Simulation summary

According to HISS, Sr$_{2}$EuAl (space group P4mm, #99) (remark: without LO-TO splitting) has an ω$_{max}$(Γ) of 179 cm⁻¹. At the DFT (LDA) level, Ti2Ag (space group I4/mmm) (+2% uniaxial strain along [100]) (remark: without LO-TO splitting) shows an ω$_{max}$(Γ) of 299 cm⁻¹. At the HSEsol level, RbPtH2 (space group Cmcm) (remark: without LO-TO splitting) shows an ω$_{max}$(Γ) of 1663 cm⁻¹. According to SevenNet-0 (machine-learned potential), InAl$_{3}$P$_{2}$Sb$_{2}$ (space group Cm, #8) (sheared by +0.75% between the [010] and [001] axes) (remark: without LO-TO splitting) has an ω$_{max}$(Γ) of 366 cm⁻¹. At the DFT (r2SCAN) level, hexagonal La2O3 (space group P-3m1) (+1.5% uniaxial strain along [11-20]) (remark: without LO-TO splitting) shows an ω$_{max}$(Γ) of 442 cm⁻¹. Experimentally, unstrained La2O3 (P-3m1) has a highest zone-centre phonon of 408 cm⁻¹ (single crystal, Raman spectroscopy). According to DFT-PBEsol, Sc$_{2}$SSe$_{2}$ (space group Immm, #71) (remark: without LO-TO splitting) has an ω$_{max}$(Γ) of 294 cm⁻¹. At the hybrid DFT (HSE06) level, TaNi2P2 (space group P-3m1) (remark: without LO-TO splitting) shows an ω$_{max}$(Γ) of 410 cm⁻¹. According to DFT-PBEsol, TaCo2Ga (space group Fm-3m) (-2.4% biaxial strain in the (001) plane) (remark: without LO-TO splitting) has an ω$_{max}$(Γ) of 225 cm⁻¹. At the DFT-PBEsol level, Ga$_{2}$Al$_{4}$P$_{3}$As$_{3}$ (space group P3m1, #156) (remark: without LO-TO splitting) shows an ω$_{max}$(Γ) of 451 cm⁻¹. According to DFT (r2SCAN), Pb4SnTe5 (space group R-3m) (-1% biaxial strain in the (0001) plane) (remark: without LO-TO splitting) has an ω$_{max}$(Γ) of 129 cm⁻¹. According to PET-MAD-S 1.6 (machine-learned potential), Sc$_{3}$HfZr$_{2}$Ni$_{6}$ (space group C2/m, #12) (remark: without LO-TO splitting) has an ω$_{max}$(Γ) of 236 cm⁻¹. At the DFT-PBEsol level, PtPdAgMg (space group Pmmm, #47) (remark: without LO-TO splitting) shows an ω$_{max}$(Γ) of 261 cm⁻¹.